DFT results

Compound, Space group, Case, Method, Remark, Highest optical phonon frequency at Γ [cm⁻¹], experiment
cubic SnZrBa₂O₆, Fm3̄m, -, r²SCAN, without LO-TO splitting, 776, -
In2Ga4AlP7, Imm2, -1% uniaxial strain along [100], r²SCAN, without LO-TO splitting, 456, -
trigonal Hf₂YN₃, P3̄m1, -, GGA-PBEsol, without LO-TO splitting, 534, -
hexagonal InWTiC, P6̄m2, -, PET-OMAD-S (machine-learned potential), without LO-TO splitting, 692, -
tetragonal AuPt₅, P4/mmm, ε_biax = -2.4% in the (001) plane, r²SCAN, without LO-TO splitting, 178, -
cubic SrNaSb, F4̄3m, -, GGA-PBEsol, without LO-TO splitting, 141, -
3R-MoS2, R3m, "+3% uniaxial strain along [11-20], other dimensions held", r2SCAN+D3(BJ), without LO-TO splitting, 463, "unstrained MoS2 (P63/mmc): highest zone-centre phonon = 470 cm⁻¹ (300 K, infrared reflectivity)"
Zr3AgAu5Al3, Imm2, -, EAM (force field), without LO-TO splitting, 204, -